Calculated properties

[MACE-MPA-0 (machine-learned potential)] CaZn3O4 (I-42m) (remark: without LO-TO splitting): highest optical phonon frequency at Γ = 468 cm-1
[DFT (LDA)] Cd5SSe4 (R3m) (remark: without LO-TO splitting): highest optical phonon frequency at Γ = 282 cm-1
[PBE+D3(BJ)] rutile SnO2 (P42/mnm), +2% biaxial strain in the (001) plane (remark: without LO-TO splitting): highest optical phonon frequency at Γ = 673 cm-1 [measured: unstrained SnO2 (P42/mnm): highest zone-centre phonon = 781 cm⁻¹ (Raman)]
[DFT-PBEsol] trigonal magnesium tin nitride (MgSnN₂) (P3m1) (remark: without LO-TO splitting): highest optical phonon frequency at Γ = 662 cm-1
[DFT-PBE] trigonal TiSiC₂ (P3m1), in the unit cell of HfSiC₂ (remark: without LO-TO splitting): highest optical phonon frequency at Γ = 702 cm-1
[PET-MAD-S 1.6 (machine-learned potential)] trigonal Ga₂NP (P3m1) (remark: without LO-TO splitting): highest optical phonon frequency at Γ = 575 cm-1
[PET-OMat-S (machine-learned potential)] TaRuCoAl (P4mm) (remark: without LO-TO splitting): highest optical phonon frequency at Γ = 358 cm-1
[PET-OMat-S (machine-learned potential)] trigonal Mn₂STe (P3m1) (remark: not the ground state; without LO-TO splitting): highest optical phonon frequency at Γ = 279 cm-1
[DFT-PBEsol] nantokite (copper(I) chloride) (remark: without LO-TO splitting): highest optical phonon frequency at Γ = 168 cm-1 [measured: highest zone-centre phonon = 173 cm⁻¹ (single crystal, 80 K, Raman)]
[SevenNet-0 (machine-learned potential)] trigonal GeZn₅O₆ (P3m1) (remark: without LO-TO splitting): highest optical phonon frequency at Γ = 520 cm-1
[PET-OMat-S (machine-learned potential)] fluorite titanium dioxide (remark: without LO-TO splitting): highest optical phonon frequency at Γ = 549 cm-1 [measured: TiO2 (rutile, P42/mnm): highest zone-centre phonon = 826 cm⁻¹ (B2g, highest Raman-active mode)]
[DFT-PBE] cubic strontium hafnate (Pm3̄m) (remark: without LO-TO splitting): highest optical phonon frequency at Γ = 567 cm-1